Calculated properties

DFT-PBEsol predicts that Sn7S5SeTe (space group R3m, no. 160) has a lowest optical phonon at the zone centre (negative if imaginary) of 10.06 cm⁻¹.

optB88-vdW gives Sc3Ti3W2Zn4 (space group I4/mmm) (remark: doubtful: it includes the strain energy of another functional's geometry) an energy of mixing from Ti3WZn2 and Sc3WZn2 in the P4/mmm structure of 16.30 meV/atom.

DFT-r2SCAN predicts that BaNa2HfSe3S (space group Cm, no. 8) has a mean electron effective mass of 0.96 electron masses.

Stillinger-Weber (force field) predicts that ordered HgS0.4Se0.6 (space group Imm2, no. 44) has a lowest optical phonon at the zone centre (negative if imaginary) of 40.18 cm⁻¹.

PBE0 gives Mg2SrBr6 (space group P-62m) a calculated band gap of 3.98 eV.

DFT-PBEsol gives LaY2Fe3Si6 (space group C2/m, no. 12) a bulk modulus of 133 GPa.

DFT-HSE06 gives ordered PbSe0.5S0.25Te0.25 (space group Pm, no. 6) a calculated smallest direct gap of 1.427 eV.

rVV10 predicts that HfSi2 (space group P6_222, no. 180) has a volume of 16.5 Å³ per atom. Measurements on HfSi2 (Cmcm) find a volume of 16.23 Å³/atom (diffraction).

HSE12+SOC predicts that TiZr2N3 (space group P6_3/mmc, no. 194) has a density of states within about 0.4 eV of the Fermi level of 0.372 states/eV per atom.

DFT-r2SCAN predicts that SrMgAsH (space group P3m1, no. 156) has a volume of 20.3 Å³ per atom.

BEEF-vdW gives BaPtCd (space group Cmcm, no. 63) a density of states within about 0.4 eV of the Fermi level of 0.441 states/eV per atom.

SevenNet-0 (machine-learned potential) predicts that HfMn2O6 (space group P-31m, no. 162) (remark: not the ground state) has a bulk modulus of 234 GPa.